Computed values

InPt2Sc3(101) (P4/mmm, tetragonal) (6.3-Å-thick slab) was studied in HSE06 hybrid DFT, where its theoretical band gap equals 0.00 eV. Within DFT (PBEsol), a neutral Al-on-As antisite (site 5 of 5) in GaAl5PAs5 (Pmm2) (24-atom cell) (remark: doubtful: the moment doesn't fit the electron count, so bands are partly filled on this k-mesh) is found to have a total magnetization of the cell of 1 Bohr magnetons and a max. atomic spin moment ms of 0.180 Bohr magnetons. Within DFT (PBEsol), the (010) surface of NiAsS (Pca21) (11.2 Å film) (remark: doubtful: a label or description may not fit the structure that was computed) is found to have a surface energy σ of 0.81 J/m^2. FeNb2 (I4/mmm, tetragonal) was studied in PET-OMat-S (machine-learned potential) (remark: without LO-TO splitting), where its highest optical phonon frequency at Γ equals 235 cm⁻¹. In2ScAgPd2 (I4mm) was studied in r2SCAN meta-GGA, where its ρ_calc equals 8.960 g cm⁻³, its average nearest-neighbour interatomic distance equals 2.851 Å, its unit cell dimension a equals 4.794 Å, its c-axis length equals 19.20 Å, its mean separation ⟨d⟩ between palladium and its 8 closest neighbors equals 2.875 Å and its mean separation ⟨d⟩ between silver and its 8 closest neighbors equals 2.898 Å. Within HSEsol, a tin substitutional on bismuth (SnBi) in Bi2Pb2KCs (Cm, monoclinic) (1 in every 12 substituted) is found to have a density of electronic states g(E) within roughly 0.4 eV on either side of the Fermi level of 0.148 states/eV per atom. In experiments on NbSrNO2 (alloy, I4/mcm), the band gap is 1.9 eV (optical absorption edge). NbSrNO2 (P4mm, tetragonal) was studied in DFT (PBEsol), where its theoretical maximum bandgap in the neighbourhood of the Fermi energy equals 1.109 eV and its theoretical E_gap (HOMO-LUMO) equals 1.109 eV. Within HSE06 hybrid DFT, a neutral P vacancy in KInP (C2/m) (36-atom cell, from the pure elements) (remark: doubtful: it includes the strain energy of another functional's geometry) is found to have a defect formation enthalpy ΔHf of 2.24 eV. Within r2SCAN meta-GGA, a platinum substitutional on cobalt (Pt_Co) in CoMn3V2Si2 (R3m, rhombohedral) (1 in every 4 substituted) is found to have a density of electronic states g(E) within roughly 0.4 eV on either side of the Fermi level of 0.501 states/eV per atom. BiRaO2I(100) (Cmcm, orthorhombic) (9.2-Å-thick slab) was studied in DFT (PBEsol), where its ionization potential equals 4.49 eV. Co2Ta (Fd-3m, cubic) was studied in optB86b-vdW, where its density of electronic states g(E) within roughly 0.4 eV on either side of the Fermi level equals 1.408 states/eV per atom, its spin polarization ratio near the Fermi energy equals -7.89 % and its max. atomic spin moment ms equals 0.241 Bohr magnetons. Within r2SCAN meta-GGA, the neutral iron vacancy (VFe) in Pt3Fe (I4/mmm, tetragonal) (32-atom simulation cell) is found to have a density of electronic states g(E) within roughly 0.4 eV on either side of the Fermi level of 0.915 states/eV per atom, a spin polarization ratio near the Fermi energy of -13.88 %, a total magnetization of the cell of 30.7 Bohr magnetons and a max. atomic spin moment ms of 3.437 Bohr magnetons. La6C2N(010) (C2/m, monoclinic) (5.5-Å-thick slab) was studied in vdW-DF-C09, where its density of electronic states g(E) within roughly 0.2 eV on either side of the Fermi level equals 1.032 states/eV per atom. Within DFT (PBEsol), CuMn3O4 (Fmmm, orthorhombic) is found to have a volume of 10.9 Å³/atom. Within HISS, a bromine substitutional on tellurium (BrTe) (site 3 of 3) in Zr5Te6 (P-3m1, trigonal) (1 in every 18 substituted) is found to have a density of electronic states g(E) within roughly 0.4 eV on either side of the Fermi level of 0.378 states/eV per atom. PdFe2Ti3(110) (P4/mmm, tetragonal) (4.1-Å-thick slab) was studied in DFT (PBEsol), where its workfunction equals 4.26 eV. Within r²SCAN+D3(BJ)-ATM, an isolated sheet of Ga4TeSeS2 (Pm, monoclinic) (1L) is found to have a formation energy from the elements of -0.62 eV atom⁻¹. Within DFT (PBEsol), cubic zinc peroxide(001) (9.8-Å-thick slab) is found to have an ionization potential of 5.26 eV. Within HSE06 hybrid DFT, Nb4SnSe8 (F-43m) is found to have a theoretical band gap of 0.00 eV. Within r²SCAN+D3(BJ), an isolated sheet of chromium silicon telluride (R-3, rhombohedral) (2L) is found to have a magnetic moment of 0.60 μ_B/atom. Within PET-OMat-S (machine-learned potential), NiCoFe3(11-20) (R3m, rhombohedral) (3.7-Å-thick slab) (remark: not the ground state) is found to have a surface energy σ of 2.34 J/m^2. SnNi6TeSe(100) (I4mm, tetragonal) (5.6-Å-thick slab) was studied in MACE-MPA-0 (machine-learned potential) (remark: doubtful: the cells may differ in a second way, such as a distortion that only some of them made, so their differences needn't come from the stated change), where its surface energy σ equals 1.00 J/m^2. Within r2SCAN meta-GGA, neutral antisite indium on the rhodium sublattice (InRh) in Ga4InRhY (P4/mmm, tetragonal) (28-atom cell, μi = μi(pure element)) is found to have a defect formation enthalpy ΔHf of 3.57 eV. Within HSE12, a vanadium substitutional on titanium (next to 2 As, 3 Ga and 10 Ti) in Ga3Ti10As3 (P-62m, hexagonal) (1 in every 20 substituted) (remark: doubtful) is found to have a total magnetization of the cell of 0.022 Bohr magnetons. Within r²SCAN+D3(BJ), an isolated sheet of VHf3S4Se4 (Pm, monoclinic) (1L) is found to have an energy of cleavage of 0.36 J/m^2. Within r²SCAN-L, FeIr5In4 (P4/mmm) is found to have a density of electronic states g(E) within roughly 0.2 eV on either side of the Fermi level of 0.398 states/eV per atom, a spin polarization ratio near the Fermi energy of -14.80 % and a max. atomic spin moment ms of 3.104 Bohr magnetons. A tin substitutional on bismuth (SnBi) in tristrontium dibismuthide (P-3m1, trigonal) (1 in every 12 substituted) was studied in r²SCAN0 (remark: doubtful), where its theoretical maximum bandgap in the neighbourhood of the Fermi energy equals 0.946 eV and its theoretical E_gap (HOMO-LUMO) equals 0.946 eV. Within PET-OMat-S (machine-learned potential), the neutral indium vacancy (VIn) (site 2 of 3) in GaIn3ScN5 (R3m, rhombohedral) (30-atom cell, μi = μi(pure element)) is found to have a defect formation enthalpy ΔHf of 5.97 eV. Within r2SCAN meta-GGA, a neutral N interstitial in Sc3Ag4Ge2 (P31m) (27-atom cell) is found to have a density of electronic states g(E) within roughly 0.4 eV on either side of the Fermi level of 0.431 states/eV per atom. A (100) film of TiFePt2 (about 8 Å thick ({110} on the underlying tetragonal axes), with Ru for the outermost Fe) was studied in DFT (PBEsol), where its average nearest-neighbour interatomic distance equals 2.603 Å, its thickness d from the bottommost to the topmost atom equals 5.674 Å and its dNN between a substituted site and the rest of the film equals 2.595 Å. Within DFT-LDA, HgCd5S3TeSe2 (Cm, monoclinic) (remark: doubtful: it includes the strain energy of another functional's geometry) is found to have a formation energy from the elements of -0.48 eV atom⁻¹. Within r²SCAN+rVV10, a neutral Ni vacancy (next to 6 Fe, 2 Ni and 4 Pt) in MnFe4Pt3Ni4 (Pmmm) (48-atom cell) is found to have a density of electronic states g(E) within roughly 0.4 eV on either side of the Fermi level of 0.593 states/eV per atom, a spin polarization ratio near the Fermi energy of -53.66 %, a total magnetization of the cell of 82.13 Bohr magnetons and a max. atomic spin moment ms of 3.912 Bohr magnetons.